defect chalcopyrite mercury gallium telluride, Zn<sub>Ga</sub> (site 1 of 2), substitution level 1/10 by GGA-PBEsol -> a-axis lattice constant 6.065 Å, c 11.81 Å, mean distance between the dopant and its 4 nearest neighbours 2.616 Å, atomic volume change ΔΩ/Ω<sub>0</sub> -0.888 %
tetragonal MnFeNi<sub>2</sub> (I-4m2, tetragonal) by DFT-LDA -> a-axis lattice constant 3.424 Å, c 6.761 Å
HfRu, (110)-oriented slab, approximately 9 Å thick by GGA-PBE -> a-axis lattice constant 3.241 Å, length of lattice vector b 4.584 Å, mean NN distance 2.740 Å, vertical distance between the top and bottom atoms 6.884 Å
trigonal TaNbCN (P3m1, trigonal), ε<sub>biaxial</sub> = -0.5%, strain plane (0001) by GGA-PBE -> a-axis lattice constant 3.020 Å, c 5.512 Å
trigonal In<sub>3</sub>GaAl<sub>2</sub>N<sub>6</sub> (P3m1, trigonal) by GGA-PBEsol -> a-axis lattice constant 3.324 Å, c 16.39 Å
B33 ZrNi (Cmcm, orthorhombic), Mn<sub>Ni</sub>, doped with 25% manganese by GGA-PBEsol -> a-axis lattice constant 3.281 Å, length of lattice vector b 9.619 Å, c 4.075 Å, mean distance between the dopant and its 9 nearest neighbours 2.662 Å, atomic volume change ΔΩ/Ω<sub>0</sub> -0.523 %
monoclinic Ga<sub>5</sub>N<sub>2</sub>P<sub>2</sub>As (Cm, monoclinic), O<sub>N</sub> (site 1 of 2), substitution level 1/6 by r²SCAN -> a-axis lattice constant 6.442 Å, length of lattice vector b 3.644 Å, c 14.95 Å, mean distance between the dopant and its 4 nearest neighbours 2.311 Å, atomic volume change ΔΩ/Ω<sub>0</sub> 2.240 %
orthorhombic AgTaS<sub>3</sub> (Pnma, orthorhombic), Ca<sub>Ag</sub>, doped with 25% calcium by GGA-PBEsol -> a-axis lattice constant 9.914 Å, length of lattice vector b 3.471 Å, c 13.17 Å, mean distance between the dopant and its 4 nearest neighbours 2.734 Å, atomic volume change ΔΩ/Ω<sub>0</sub> 4.948 %
hexagonal Hf<sub>2</sub>TaNbN<sub>4</sub> (P-6m2, hexagonal) by r²SCAN -> a-axis lattice constant 3.032 Å, c 11.10 Å
Si4Ge2CSn (P3m1) by GGA-PBE -> a-axis lattice constant 3.832 Å, c 12.82 Å, volumetric mass density 3.955 g/cc, mean NN distance 2.324 Å, average nearest-neighbor distance around Ge (CN = 4) 2.405 Å, average nearest-neighbor distance around C (CN = 4) 2.254 Å
orthorhombic FePt<sub>3</sub> (Pmmm, orthorhombic) by GGA-PBE -> a-axis lattice constant 2.746 Å, length of lattice vector b 3.884 Å, c 5.593 Å, volumetric mass density 17.84 g/cc, mean NN distance 2.716 Å, average nearest-neighbor distance around Pt (CN = 12) 2.769 Å; vs observed: FePt3 (isoferroplatinum, Pm-3m): density = 18.41 g/cm³ (calculated from X-ray cell)
tetragonal Ba<sub>2</sub>TaSnO<sub>6</sub> (P4/mmm, tetragonal) by GGA-PBEsol -> a-axis lattice constant 4.104 Å, c 16.52 Å
monoclinic MgZnO<sub>2</sub> (Pm, monoclinic), N<sub>O</sub> (site 3 of 6), substitution level 1/12 by GGA-PBEsol -> a-axis lattice constant 5.216 Å, length of lattice vector b 3.004 Å, c 7.356 Å, mean distance between the dopant and its 6 nearest neighbours 2.113 Å, atomic volume change ΔΩ/Ω<sub>0</sub> 0.634 %
Mn2CuAl (Pmmm) by GGA-PBEsol -> a-axis lattice constant 2.677 Å, length of lattice vector b 3.556 Å, c 5.213 Å, volumetric mass density 6.708 g/cc, mean NN distance 2.566 Å, minimum distance between any two atoms 2.553 Å
rock salt hafnium(III) nitride (Fm-3m, cubic) by GGA-PBEsol -> a-axis lattice constant 4.497 Å, volumetric mass density 14.06 g/cc, mean NN distance 2.248 Å, average nearest-neighbor distance around Hf (CN = 6) 2.248 Å; vs observed: a = 4.53 Å (cubic, 298 K), density = 14 g/cm³ (theoretical density)
Mo3ReS8 (Imm2, #44) by PBE+D3(BJ) -> a-axis lattice constant 3.133 Å, length of lattice vector b 24.13 Å, c 5.454 Å
CeMg2Si2-type BaPd<sub>2</sub>As<sub>2</sub> by r²SCAN -> a-axis lattice constant 4.375 Å, c 5.818 Å, volumetric mass density 7.456 g/cc, mean NN distance 2.741 Å, average nearest-neighbor distance around As (CN = 6) 2.675 Å; vs observed: a = 4.344, c = 5.754 Å (CeMg2Si2-type, primitive tetragonal, powder XRD)
Sr2PdZnSi6 (Cm) by GGA-PBE -> a-axis lattice constant 10.87 Å, length of lattice vector b 4.412 Å, c 8.726 Å, volumetric mass density 4.460 g/cc, mean NN distance 2.634 Å, conventional unit-cell parameter β 113.4 deg
trigonal Mg<sub>2</sub>ZnO<sub>3</sub> (P-3m1, trigonal), Bi<sub>Mg</sub>, substitution level 1/8 by r²SCAN -> a-axis lattice constant 3.100 Å, c 7.502 Å, mean distance between the dopant and its 6 nearest neighbours 2.327 Å, atomic volume change ΔΩ/Ω<sub>0</sub> 10.27 %
monoclinic W<sub>4</sub>S<sub>5</sub>Se<sub>3</sub> (Pm, monoclinic), In<sub>W</sub> (site 3 of 4), doped with 12.5% indium by PBE+D3(BJ) -> a-axis lattice constant 5.642 Å, length of lattice vector b 3.258 Å, c 12.33 Å, mean distance between the dopant and its 6 nearest neighbours 2.611 Å, atomic volume change ΔΩ/Ω<sub>0</sub> 3.191 %
trigonal Ga<sub>4</sub>Al<sub>3</sub>BN<sub>4</sub>As<sub>4</sub> (P3m1, trigonal), Se<sub>As</sub> (next to 3 Al and 1 Ga), substitution level 1/8 by GGA-PBEsol -> a-axis lattice constant 7.065 Å, c 5.789 Å, mean distance between the dopant and its 4 nearest neighbours 2.404 Å, atomic volume change ΔΩ/Ω<sub>0</sub> 0.603 %
monoclinic ScInGe<sub>2</sub>O<sub>7</sub> (C2, monoclinic) by GGA-PBE -> a-axis lattice constant 6.723 Å, length of lattice vector b 8.876 Å, c 4.982 Å, volumetric mass density 4.780 g/cc, mean NN distance 1.833 Å, conventional unit-cell parameter β 102.9 deg
TaMoSSe3 (P3m1) by PBE+D3(BJ) -> a-axis lattice constant 3.322 Å, c 12.49 Å
rhombohedral Sc<sub>2</sub>ZnSnO<sub>6</sub> (R3, rhombohedral) by GGA-PBEsol -> a-axis lattice constant 5.305 Å, c 14.24 Å